Simulation summary

AlGa2In3N6 (Cm) (at 4 GPa) was studied in HSE06@PBE, where its calculated electronic band gap equals 1.7 eV.

AlB2As3 (Cmcm) was studied in HSE06@PBE, where its calculated electronic band gap equals 0.8 eV.

Al2Ga2P3As (Pm) (+3.6% uniaxial strain along [100]) was studied in PBE0@PBE, where its calculated electronic band gap equals 2.4 eV.

Within B3LYP, AlIn3P4 (P3m1) is found to have a calculated electronic band gap of 2.3 eV. Measurements on AlIn3P4 (alloy, P63mc) find a band gap of 2.05 eV (nanostructure, 300 K, cathodoluminescence).

Within BLYP, a sheet of BiSbTe3 is found to have a calculated electronic band gap of 0.7 eV.

Within HSE06@PBE, SnGa8GeO16 (P-1) is found to have a calculated electronic band gap of 4.0 eV.

GeSi5C6 (P3m1) was studied in GFN1-xTB (tight binding), where its calculated electronic band gap equals 2.3 eV.

CdPbSe2 (R-3m) was studied in DFT-r2SCAN, where its calculated electronic band gap equals 0.6 eV.

Within DFT (LDA), BiMn2As (P-6m2) is found to have a calculated electronic band gap of 0.0 eV.

Within HSE06@PBE, Sn2LaKO6 (P4/mmm) is found to have a calculated electronic band gap of 3.1 eV.

Within DFT-r2SCAN, 33R-SiC (-0.8% uniaxial strain along [0001]) is found to have a calculated electronic band gap of 2.3 eV. As measured, unstrained SiC (33R, R3m) has a band gap of 3.0 eV.

hexagonal Na3Sb (P63/mmc) was studied in HSE06@PBE, where its calculated electronic band gap equals 1.0 eV. Experimentally, it has a band gap of 1.1 eV (α).

Within GW (G0W0 from PBE), Li2O (Fm-3m) (+2% biaxial strain in the (111) plane) is found to have a calculated electronic band gap of 7.2 eV. When unstrained Li2O (Fm-3m) is measured, the band gap is 8.0 eV.

ZnTe was studied in r²SCANh, where its calculated electronic band gap equals 2.5 eV. Experimentally, it has a band gap of 2.26 eV.

Within DFT-PBEsol, A-type Lu2O3 is found to have a calculated electronic band gap of 3.8 eV. In experiments on Lu2O3 (Ia-3), the band gap is 5.5 eV.

Within PW91, Nb2Hf4CN5 (P-3m1) is found to have a calculated electronic band gap of 0.0 eV.

FeInO3 (R3c) (no spin) was studied in DFT-r2SCAN, where its calculated electronic band gap equals 0.0 eV.

Within HSE06@PBE, high quartz (SiO2) (+1.6% biaxial strain in the (11-20) plane, other dimensions held) is found to have a calculated electronic band gap of 7.2 eV. As measured, unstrained SiO2 (quartz, P3121) has a band gap of 9.0 eV (approximate).

Within TPSS, SnCs (Cmcm) is found to have a calculated electronic band gap of 0.0 eV.

Within DFT-PBE, an ultrathin sheet of Pt3Ge5S3Se5 is found to have a calculated electronic band gap of 0.0 eV.

Ga2AlSb3 (I-4m2) was studied in DFT-PBEsol, where its calculated electronic band gap equals 0.4 eV.

ReZrS2Se2 (P-6m2) was studied in DFT-PBEsol, where its calculated electronic band gap equals 0.0 eV.

CdPbSSe (Cm) was studied in HSE06@PBE, where its calculated electronic band gap equals 1.9 eV.

Within DFT-PBE, YNa2Te2F (Cmmm) is found to have a calculated electronic band gap of 0.9 eV.

Within HSE06@PBE, rock-salt LiBr (Fm-3m) (+1.8% shear strain between [001] and [110]) is found to have a calculated electronic band gap of 6.0 eV. Experiment gives unstrained LiBr (Fm-3m) a band gap of 7.6 eV.

Within r²SCAN+SOC, GaHg2AgY4 (R-3m) is found to have a calculated electronic band gap of 0.0 eV.

CuGaOS (P3m1) was studied in SCAN, where its calculated electronic band gap equals 0.0 eV.

GeSi2O6 (C2) was studied in HSE06@PBE, where its calculated electronic band gap equals 6.5 eV.

Within B3LYP, TiZrBa2O6 (P4/mmm) is found to have a calculated electronic band gap of 3.6 eV. As measured, TiZrBa2O6 (alloy, Pm-3m) has a band gap of 3.3 eV (diffuse reflectance).

MoWS3Se (Cm) (+6.75% shear strain between [001] and [010]) was studied in DFT (LDA), where its calculated electronic band gap equals 0.9 eV.

NaSb (P21/c) (-2.4% biaxial strain in the (100) plane) was studied in r²SCAN+rVV10, where its calculated electronic band gap equals 0.6 eV. Experimentally, unstrained NaSb (P21/c) has a band gap of 0.82 eV.

RuSi2 (Fm-3m) (on the lattice of CoSi2) was studied in AM05+SOC, where its calculated electronic band gap equals 0.0 eV.